Simulation summary

r2SCAN+rVV10+SOC gives Ag2CO3 (P21/m) (+0.75% shear strain between [001] and [010]) an energy relative to the unstrained cell of 0.059 meV/atom and a shear stress of 0.211 GPa.

PBEsol gives AgBiO₃ (silver bismuthate) (C2/m, #12) a formation energy of -0.60 eV/atom.

LDA predicts that NaLi₂VS₂Se₂ (Cmm2, #35) has a mean electron effective mass of 1.92 m_e.

SOGGA gives Ru2Ni (I4/mmm) a formation energy of 0.13 eV/atom.

r²SCAN gives Lu2In2GaN5 (R-3m) a hole mass (harmonic mean over directions) of 0.680 m_e.

PET-MAD-S 1.6+D3(BJ) (machine-learned potential) predicts that InAl3P4 (Amm2) (at 6 GPa) has a mean lattice thermal conductivity at 300 K of 33.24 W/(m K) and a mean lattice thermal conductivity at 300 K with a single isotope of each element of 33.32 W/(m K).

As measured, unstrained HfO2 (monoclinic, P21/c) has a smallest direct gap of 5.61 eV (powder, 300 K, diffuse reflectance). HSE06 gives m-hafnium oxide (+1.5% [100]/[010] shear strain) a calculated smallest direct gap of 5.764 eV.

GW (G0W0 from PBEsol) predicts that Li₂BaGeSe₂S₂ (Fmm2, #42) (constrained to the Li₂PbGeSe₂S₂ lattice) has a calculated band gap of 3.01 eV.